Calculated properties

O3-LiCoO2, -0.75% equibiaxial strain in (0001) by RPBE (remark: without LO-TO splitting) → highest optical phonon frequency at Γ 567 cm^-1; vs lab value: unstrained LiCoO2 (rhombohedral layered, R-3m): highest zone-centre phonon = 595 cm⁻¹ (Raman spectroscopy)
NaCl-type RbBr by GGA-PBEsol (remark: without LO-TO splitting) → highest optical phonon frequency at Γ 86 cm^-1; vs lab value: RbBr (Fm-3m): highest zone-centre phonon = 88 cm⁻¹ (film, far-infrared transmission)
MgCN2 in R-3m by PET-OMAD-S (machine-learned potential) (remark: without LO-TO splitting) → highest optical phonon frequency at Γ 2123 cm^-1
LiTlSe2 in I-42d by GGA-PBEsol (remark: without LO-TO splitting) → highest optical phonon frequency at Γ 360 cm^-1
rock-salt HfN in Fm-3m, at 6 GPa by GGA-PBEsol (remark: without LO-TO splitting) → highest optical phonon frequency at Γ 531 cm^-1
ordered Ga0.5Al0.5N in P4/mmm by PET-OMAD-S (machine-learned potential) (remark: without LO-TO splitting) → highest optical phonon frequency at Γ 642 cm^-1
Nb2VCN2 in P-6m2 by MACE-MPA-0 (machine-learned potential) (remark: without LO-TO splitting) → highest optical phonon frequency at Γ 549 cm^-1
Ga2AlP2Sb in I-4m2 by PET-OMat-S (machine-learned potential) (remark: without LO-TO splitting) → highest optical phonon frequency at Γ 400 cm^-1